First-principles data

## alpha-beryllium dibromide
DFT-PBEsol results
volume: 29.2 Å³/atom
lab value: volume = 26.77 Å³/atom (diffraction)

## orthorhombic Cu3PS4 (copper(I) tetrathiophosphate) (space group No. 31)
DFT (LDA) results
volume: 16.2 Å³/atom
lab value: volume = 17.52 Å³/atom (diffraction)

## hexagonal CaZnOS (calcium zinc oxysulfide) (space group No. 186)
r2SCAN+D4 results
lattice constant a: 3.739 Å
lattice constant c: 11.283 Å
lab value: a = 3.757, c = 11.404 Å

## RuO2 (space group Pa-3)
PBE0 results
theoretical band gap: 1.69 eV
lab value: RuO2 (rutile, P42/mnm): band gap = 0 eV (metallic, no gap)

## monoclinic Cu3KS2 (space group No. 12)
hybrid DFT (HSE06) results
lattice constant a: 14.781 Å
lattice constant b: 3.937 Å
lattice constant c: 8.270 Å
cell angle β: 113.64 degrees
lab value: a = 14.773, b = 3.946, c = 8.182 Å (single crystal, X-ray diffraction, on the paper's own axes)

## cubic CeSn3 (space group No. 221)
r2SCAN0 results
formation energy: -0.56 eV/atom
lab value: formation enthalpy = -49.08 kcal/mol (AuCu3 type, 298 K, DTA)

## cubic uranium(IV) oxide
r2SCANh results
isotropic shear modulus: 89.9 GPa
isotropic Young's modulus: 236 GPa
isotropic Poisson's ratio: 0.313
elastic constant C11: 391 GPa
elastic constant C12: 120 GPa
elastic constant C13: 120 GPa
lab value: shear modulus = 83.41 GPa (fluorite, 296 K, Hill average of measured single-crystal constants, ultrasonic pulse), Young's modulus = 230 GPa (ceramic), Poisson's ratio = 0.32, C11 = 389 GPa (uraninite, 298 K), C12 = 119 GPa (uraninite, 298 K)

## orthorhombic CuRbS3Zr (space group No. 63)
BLYP results
volume: 24.7 Å³/atom

## diamond-cubic germanium
AM05 results
elastic constant C33: 115 GPa
elastic constant C44: 60.9 GPa
elastic constant C66: 60.9 GPa
lab value: C44 = 67.1 GPa (diamond structure)

## C14 Os2Y (space group No. 194)
B3LYP results
lattice constant a: 5.298 Å
lattice constant c: 9.064 Å
lab value: a = 5.307, c = 8.79 Å (hexagonal Laves C14, MgZn2-type, 300 K, powder XRD)

## chalcopyrite cadmium germanium diarsenide
HSE06+D3 results
isotropic shear modulus: 33.1 GPa
isotropic Young's modulus: 85.7 GPa
isotropic Poisson's ratio: 0.295
elastic constant C11: 102 GPa
elastic constant C12: 54.0 GPa
elastic constant C13: 56.1 GPa
lab value: shear modulus = 29.5 GPa, Young's modulus = 76.2 GPa, Poisson's ratio = 0.315, C11 = 94.5 GPa (tetragonal, single crystal, 298 K), C12 = 59.6 GPa (chalcopyrite, single crystal, 290 K, ultrasonic wave velocity), C13 = 59.6 GPa (single crystal)

## hexagonal cadmium(II) sulfide
RPBE results
static dielectric constant: 10.4
lab value: static permittivity = 8.7 (wurtzite, 298 K, clamped)

## orthorhombic Cu2RbS4V (space group No. 40), on the r2SCAN structure
G0W0@r2SCAN, plus r2SCAN's shift by spin-orbit coupling results
theoretical band gap: 2.01 eV
lab value: band gap = 1.45 eV (optical measurement)

## CsCl-type thallous chloride, on the r2SCAN+rVV10 structure
HSE06 with spin-orbit coupling results
theoretical band gap: 2.21 eV
lab value: band gap = 3.22 eV (indirect)

## AsCNb2 MAX phase
revPBE+D3 results
formation energy: -0.75 eV/atom

## orthorhombic zinc germanium dinitride (space group No. 33)
DFT-PBEsol results
theoretical least direct gap: 1.83 eV
lab value: band gap = 3.4 eV (direct)